Task: estimate the DFT (PBEsol) result for Ba2PdO3 (Immm).
Answer: bulk elastic modulus 100 GPa

Q: What does PET-OMAD-S (machine-learned potential) give for Mo2Ti (I4/mmm)?
A: The bulk elastic modulus is 191 GPa.

Q: What does PET-OMAD-S (machine-learned potential) give for wurtzite AlN (P63mc) (at 5 GPa)?
A: The bulk elastic modulus is 217 GPa.
When AlN (P63mc) at ambient pressure is measured, the bulk modulus is 211 GPa.

Task: estimate the DFT (PBEsol) result for β-Sn (I41/amd) (at 4.5 GPa).
Answer: bulk elastic modulus 77 GPa
Measurements on Sn (β-Sn (white), I41/amd) at ambient pressure find a bulk modulus of 56.6 GPa (295 K).

Task: estimate the DFT (LDA) result for AlBP2 (P-4m2).
Answer: bulk elastic modulus 120 GPa

Q: What does DFT (PBEsol) give for AlInP2 (P3m1)?
A: The bulk elastic modulus is 76 GPa.

Q: What does PET-OMAD-S (machine-learned potential) give for RbK3I4 (Pm-3m)?
A: The bulk elastic modulus is 11 GPa.

Q: What does DFT (PBEsol) give for InAlO3 (R3m) (-1.2% biaxial strain in the (0001) plane)?
A: The bulk elastic modulus is 209 GPa.

Q: What does DFT (PBEsol) give for HfWN (P3m1)?
A: The bulk elastic modulus is 263 GPa.

Q: What does PET-OMAD-S (machine-learned potential) give for Al3GaN4 (P-4m2)?
A: The bulk elastic modulus is 191 GPa.

Task: estimate the DFT (PBEsol) result for wurtzite ZnO (P63mc) (-1.5% biaxial strain in the (0001) plane).
Answer: bulk elastic modulus 156 GPa
Measurements on unstrained ZnO (P63mc) find a bulk modulus of 139.9 GPa (ultrasonics).

Q: What does DFT (PBEsol) give for wurtzite indium(III) nitride (biaxially strained by +3% in the (0001) plane)?
A: The bulk elastic modulus is 113 GPa.
Measurements on unstrained InN (wurtzite, P63mc) find a bulk modulus of 139 GPa (from measured elastic constants).